DFT results

Crystal & Space group & System & Functional & Remark & Result & observed \\
\hline
CsLi2TeI & I4mm & - & DFT (LDA) & doubtful & hole mass (harmonic mean over directions) 0.982 m_e & - \\
InGaSSe2 & R3m & - & r2SCAN+D3(BJ) & - & formation energy -0.8 eV/atom & - \\
MoSSe & P2_1/m & - & optB86b-vdW & - & calculated band gap 0.0 eV & MoSSe (P3m1): optical gap 1.68 eV (film, 1 layer, photoluminescence) \\
niobium vanadium oxide (NbV3O10) & P1 & - & DFT (LDA) & - & mean electron effective mass 1.01 m_e & - \\
niobium tungsten carbide (Nb5WC3) & P3m1 & - & DFT-r2SCAN & - & resistivity from phonons at 300 K (in the basal plane) 23.35 μΩ cm; resistivity from phonons at 300 K (along c) 19.34 μΩ cm; electron-phonon coupling constant λ 0.265; electrons' mean free path at 300 K 10.44 nm & - \\
CCl4 & I-42m & - & AFQMC & - & cohesive energy 2.851 eV/atom & - \\
Cu4Sn2S2Te3Se & P1 & - & DFT-r2SCAN & - & volume 25 Å³/atom & - \\
cesium lanthanum lead fluoride (CsLaPbF6) & P3 & - & DFT-PBEsol & without LO-TO splitting & highest zone-center phonon frequency 385 cm-1 & - \\
PbPtO4 & Cmmm & - & MACE-MPA-0 (machine-learned potential) & without LO-TO splitting & highest zone-center phonon frequency 581 cm-1 & - \\
Cs2TeCl4Br2 & I4/mmm & - & WC & - & formation energy -1.5 eV/atom & - \\
Hf2CSn MAX phase & P63/mmc & +4.5% shear strain between [1-100] and [0001] & PET-OMat-S (machine-learned potential) & - & lowest optical phonon at the zone centre (negative if imaginary) 48.02 cm⁻¹ & - \\
vanadium cobalt silicide (VCoSi) & P-62m & - & DFT-r2SCAN & - & density of states within about 0.2 eV of the Fermi level 0.776 states/eV per atom; spin polarisation near the Fermi level 22.69 %; largest spin moment on one atom 0.842 μB & - \\
Mg2CaBN3 & P63/mmc & - & MACE-MPA-0 (machine-learned potential) & - & volume 14 Å³/atom & - \\
lanthanum yttrium oxide (La3YO) & Pm-3m & P = 1 GPa & DFT-r2SCAN & - & lowest optical phonon at the zone centre (negative if imaginary) 87.12 cm⁻¹ & - \\
potassium indium scandium sulfide (K2InScS4) & P-3m1 & - & r2SCAN-L & - & hole mass (harmonic mean over directions) 0.648 m_e & - \\
Y-Ag-Al compound Y4AgAl3 & I4/mmm & - & PET-OMat-S (machine-learned potential) & - & bulk modulus 63 GPa & - \\